crystal	symmetry	system	theory	remark	result	experimental value
W₂SnS₄Se₂	P1, triclinic	-	HSE	-	computed largest energy gap near the Fermi level 0.820 eV; computed occupied-unoccupied gap 0.820 eV	-
alpha-tungsten trioxide	P4/ncc, tetragonal	Zn on the W site, 1 out of 8	PBE0	-	computed largest energy gap near the Fermi level 2.241 eV; computed occupied-unoccupied gap 0.780 eV; total spin moment per cell 4 μ_B; highest spin magnetic moment among all atomic sites 1.356 μ_B	WO3 (P21/c): band gap 2.6 eV (n-type)
CsCu₃S₂	P3̄m1, trigonal	Se on the S site, 1 out of 12	r2SCAN+D3(BJ)	-	computed largest energy gap near the Fermi level 1.700 eV; computed occupied-unoccupied gap 1.700 eV	-
ordered ZnS₀.₂₅Se₀.₅Te₀.₂₅	R3m, rhombohedral	O on the S site, 1 out of 4	HSE	-	computed largest energy gap near the Fermi level 0.596 eV; computed occupied-unoccupied gap 0.596 eV	-
Bi₂Ge₃O₉	P6₃/m, hexagonal	Se on the Ge site, 1 out of 6	GW (G₀W₀@r2SCAN)	-	computed largest energy gap near the Fermi level 4.559 eV; computed occupied-unoccupied gap 4.559 eV	-
Na4Ag2SbBi	Amm2	-	HSE	-	computed largest energy gap near the Fermi level 0.983 eV; computed occupied-unoccupied gap 0.983 eV	-
HfSn₂Se₆	P3̄m1, trigonal	-	HISS	-	computed largest energy gap near the Fermi level 1.445 eV; computed occupied-unoccupied gap 1.445 eV	-
ordered Hg₀.₂₅Zn₀.₇₅S₀.₅Se₀.₅	P3m1, trigonal	neutral S vacancy (site 2 of 4), supercell size: 48 atoms	HSE	-	computed largest energy gap near the Fermi level 0.915 eV; computed occupied-unoccupied gap 0.915 eV	-
NaAg₃HfS₄	P4̄3m, cubic	-	r2SCAN0	-	computed largest energy gap near the Fermi level 3.287 eV; computed occupied-unoccupied gap 3.287 eV	-
antifluorite magnesium germanide	Fm3̄m, cubic	Hf on the Mg site, 1 out of 16	HSE	doubtful: the moment doesn't fit the electron count, so bands are partly filled on this k-mesh	computed largest energy gap near the Fermi level 0.662 eV; computed occupied-unoccupied gap 0.000 eV; total spin moment per cell 0.750 μ_B; highest spin magnetic moment among all atomic sites 0.302 μ_B	undoped Mg2Ge (Fm-3m): band gap 0.74 eV (extrapolated to 0 K)
Hf₂SnSe₆	-	neutral Hf on the Sn site in a sheet, supercell size: 36 atoms	HSEsol	-	computed largest energy gap near the Fermi level 0.920 eV; computed occupied-unoccupied gap 0.920 eV	-
Mg₃Cd₃S₄Te₂	P3m1, trigonal	neutral Cd vacancy (next to 3 S and 1 Te), supercell size: 48 atoms	HSE	-	computed largest energy gap near the Fermi level 1.143 eV; computed occupied-unoccupied gap 0.000 eV	-